Simulation summary

Task: estimate the r2SCAN result for monoclinic aluminum selenide (Al2Se3) [Cc] (under biaxial strain of -2% in the (001) plane).
Answer: V/N 25 Å^3/atom
In experiments on unstrained Al2Se3 (Cc), the volume is 24.63 Å³/atom (diffraction).

Q: What does GLLB-SC give for monoclinic ordered CaZn2STe0.5Se1.5 [C2]?
A: The electron band mass is 0.20 m0.

Task: estimate the r2SCAN result for tetragonal BaRuRhP2 [I-4m2].
Answer: ΔE_f -1.1 eV per atom

Task: estimate the AM05 result for trigonal In3Al3NP5 [P3m1].
Answer: calculated energy band gap 0.0 eV

Task: estimate the HSE12 result for rhombohedral Co2NiGe2 [R3m].
Answer: V/N 12 Å^3/atom

Task: estimate the r2SCAN result for rhombohedral CsLaIn2I6 [R3] (under biaxial strain of -0.8% in the (0001) plane).
Answer: lattice parameter a 8.701 Å, lattice constant c 23.52 Å, mass per unit volume 4.079 g/cm^3, nearest-neighbor distance averaged over all atoms 3.297 Å, shortest bond length from I to its first coordination sphere 3.168 Å and first-shell I bond distance (max.) 3.817 Å

Q: What does EAM (force field) give for hexagonal Ti3Ag [P6_3/mmc]?
A: The maximum zone-centre phonon frequency ω_max of the modelled cell is 262.2 cm-1.

Task: estimate the r2SCAN+D3(BJ) result for TeSe2 [C2/m] (+2% uniaxial strain along [001], other dimensions held).
Answer: strain energy E_s 2.599 meV per atom and uniaxial stress σ (positive in tension) 1.475 GPa